AlNTi₂ (#194), point defect Si_Al, 12.5% Si substitution
functional: r²SCAN
lattice constant a: 2.974 Å
lattice constant c: 13.52 Å
mean distance from the doped site to its 12 nearest neighbours: 2.868 Å
change in volume per atom: -0.901 %

Fe3Al (P4/mmm), Cu substituting for Fe (next to 4 Al and 10 Fe), 1 in 24
functional: GGA-PBEsol
lattice constant a: 2.923 Å
lattice constant c: 5.400 Å
mean distance from the doped site to its 14 nearest neighbours: 2.644 Å
change in volume per atom: -0.168 %

LaNi2SnP, (100) film, about 11 Å thick (on the ordered crystal's own axes)
functional: GGA-PBEsol
lattice constant a: 4.258 Å
lattice constant b: 9.673 Å
mean distance to the nearest neighbour: 2.480 Å
height between the outermost atoms: 8.935 Å

In3GeO6 (Cmc21)
functional: r²SCAN
lattice constant a: 8.677 Å
lattice constant b: 10.66 Å
lattice constant c: 5.597 Å

AgPd₇Se₂ (#139)
functional: r²SCAN
lattice constant a: 4.025 Å
lattice constant c: 20.64 Å

Mg₃Rh₂Sc₃ (#189)
functional: r²SCAN
lattice constant a: 7.528 Å
lattice constant c: 3.226 Å

Co₇Fe₈Ni (#69), point defect Ru_Co (site 1 of 4), 1 of 14 replaced
functional: r²SCAN
lattice constant a: 8.069 Å
lattice constant b: 8.066 Å
lattice constant c: 11.38 Å
mean distance from the doped site to its 8 nearest neighbours: 2.507 Å
change in volume per atom: 1.159 %

Cu₂Rb₂Te₄Ti (#21), point defect Sb_Te, 1 of 16 replaced
functional: HSE
lattice constant a: 6.208 Å
lattice constant b: 14.76 Å
lattice constant c: 6.204 Å
mean distance from the doped site to its 3 nearest neighbours: 2.617 Å
change in volume per atom: -0.016 %

ordered MgSe₀.₅Te₀.₅ (#123)
functional: r²SCAN
lattice constant a: 4.057 Å
lattice constant c: 5.717 Å

chalcopyrite copper aluminum disulfide, point defect Se_Al, 1 of 8 replaced
functional: r²SCAN
lattice constant a: 5.316 Å
lattice constant c: 10.60 Å
mean distance from the doped site to its 4 nearest neighbours: 2.584 Å
change in volume per atom: 2.241 %

LaYO3 (Imma)
functional: r²SCAN
lattice constant a: 6.006 Å
lattice constant b: 8.672 Å
lattice constant c: 5.936 Å

As₄Ni₄Ti₃ (#121)
functional: r²SCAN
lattice constant a: 5.578 Å
lattice constant c: 11.03 Å

Co₄Mn₃Si (#139), point defect Ge_Si, 1 of 4 replaced
functional: r²SCAN
lattice constant a: 3.989 Å
lattice constant c: 11.32 Å
mean distance from the doped site to its 8 nearest neighbours: 2.461 Å
change in volume per atom: 0.693 %

CdSiP2 (I-42d), Cr substituting for Cd, 1 in 10
functional: r²SCAN
lattice constant a: 5.699 Å
lattice constant c: 10.37 Å
mean distance from the doped site to its 4 nearest neighbours: 2.445 Å
change in volume per atom: -0.932 %

BiCa₂O₆Sb (#146)
functional: r²SCAN
lattice constant a: 5.733 Å
lattice constant c: 14.98 Å

ordered Hg₀.₅Zn₀.₅S₀.₂₅Te₀.₇₅ (#8), point defect Al_Zn (next to 4 Te), 1 of 8 replaced
functional: r²SCAN
lattice constant a: 16.20 Å
lattice constant b: 4.396 Å
lattice constant c: 7.569 Å
mean distance from the doped site to its 4 nearest neighbours: 2.654 Å
change in volume per atom: 1.394 %

Hf₃Te₂ (#139)
functional: rVV10
lattice constant a: 3.724 Å
lattice constant c: 18.48 Å
observed: a = 3.684, c = 17.901 Å (cell quoted from ICSD entry 75936)

BaO₈P₂Y (#164), point defect S_P, 1 of 6 replaced
functional: r²SCAN
lattice constant a: 5.380 Å
lattice constant c: 7.664 Å
mean distance from the doped site to its 4 nearest neighbours: 1.477 Å
change in volume per atom: -0.184 %

GaS₆Y₃ (#36)
functional: HSE
lattice constant a: 10.66 Å
lattice constant b: 13.27 Å
lattice constant c: 6.437 Å
density: 3.858 g/cm³
mean distance to the nearest neighbour: 2.478 Å
mean distance from S to its nearest neighbour: 2.410 Å

Al₃As₆GaIn₂ (#156), point defect Ge_In (site 2 of 2), 1 of 8 replaced
functional: r²SCAN
lattice constant a: 4.108 Å
lattice constant c: 20.17 Å
mean distance from the doped site to its 4 nearest neighbours: 2.516 Å
change in volume per atom: -0.288 %

vacancy-ordered double perovskite rubidium hexachlorostannate, point defect Ba_Rb, 1 of 8 replaced
functional: GGA-PBEsol
lattice constant a: 10.04 Å
mean distance from the doped site to its 12 nearest neighbours: 3.403 Å
change in volume per atom: -1.707 %

CsLaSTe (#160)
functional: HSE
lattice constant a: 4.519 Å
lattice constant c: 25.58 Å
density: 4.751 g/cm³
mean distance to the nearest neighbour: 3.195 Å
mean distance from S to its 3 nearest neighbours: 2.946 Å

Co₄PtTi (#216), point defect Rh_Co, 1 of 16 replaced
functional: r²SCAN
remark: doubtful
lattice constant a: 6.702 Å
mean distance from the doped site to its 6 nearest neighbours: 2.444 Å
change in volume per atom: 1.692 %

TiNbMoGa (P4mm)
functional: r²SCAN
lattice constant a: 3.276 Å
lattice constant c: 6.014 Å